## CaGa2 (P6/mmm)
GGA-PBEsol results
mean atomic volume: 21.3 Å^3/atom

## CaZn2 (Imma), at 2 GPa
GGA-PBEsol results
length of lattice vector a: 4.463 angstrom
b-axis lattice constant: 7.150 angstrom
unit-cell parameter c: 7.295 angstrom
density ρ: 4.875 g/cc
average nearest-neighbor distance: 2.718 angstrom
shortest Ca nearest-neighbour distance: 3.044 angstrom
measured: CaZn2 (Imma): a = 4.591, b = 7.337, c = 7.667 Å (on the paper's own axes)

## TiSiC2 (P3m1)
GGA-PBE results
mean atomic volume: 11.8 Å^3/atom

## Ge2SbAsS5 (P3m1)
HSE06@PBE results
calculated E_gap: 0.76 eV

## TiGeO4 (Cmmm)
GW (G₀W₀@PBE) results
calculated lowest direct bandgap: 2.671 eV

## MgS (P63mc)
HSE results
calculated E_gap: 4.56 eV

## AlB2-type HfB2, at 16 GPa
GGA-PBEsol results
minimum optical phonon frequency ω_min at the Γ point (imaginary modes negative): 486.0 cm^-1

## HfVN2 (P4/mmm), spins ferromagnetic
GGA-PBEsol results
electronic DOS in a window of about ±0.4 eV centered on the Fermi energy: 0.689 states/eV per atom
electron spin polarization in an energy window around EF: 32.27 %
maximum site-projected spin moment: 0.830 Bohr magnetons

## Sn7Si5 (P3m1), +2.4% uniaxial strain along [11-20]
SevenNet-l3i5 (machine-learned potential) results
energy relative to the unstrained structure: 2.273 meV atom⁻¹
uniaxial stress (tension positive): 1.061 GPa

## anatase (TiO2), at 6 GPa
GW (G₀W₀@PBE) results
calculated lowest direct bandgap: 4.001 eV
measured: TiO2 (anatase, I41/amd) at ambient pressure: smallest direct gap 3.5 eV

## Cu3PSb (Pmm2), on the lattice of Cu3PAs
SCAN results
electronic DOS in a window of about ±0.2 eV centered on the Fermi energy: 0.427 states/eV per atom

## alpha-quartz-type FePO4 (P3121)
PET-OMat-S (machine-learned potential) results
remark: not the ground state
mean atomic volume: 15.0 Å^3/atom
measured: volume 13.73 Å³/atom (diffraction)

## AlSb (Cm), started as Cm
r²SCAN results
remark: doubtful: it includes the strain energy of another functional's geometry
heat of formation: 0.13 eV/atom
measured: AlSb (zincblende, F-43m): formation enthalpy -50.2 kJ/mol (300 K)

## LaAuSb2 (P4/nmm)
MACE-MPA-0 (machine-learned potential) results
heat of formation: -0.78 eV/atom

## MgMn2Se4 (Fd-3m), on the lattice of MgMn2S4
DFT-LDA results
electronic DOS in a window of about ±0.4 eV centered on the Fermi energy: 0.708 states/eV per atom
electron spin polarization in an energy window around EF: -73.83 %
maximum site-projected spin moment: 1.916 Bohr magnetons

## Cd5HgSTe5 (Cm)
PET-OMat-S (machine-learned potential) results
incompressibility: 36 GPa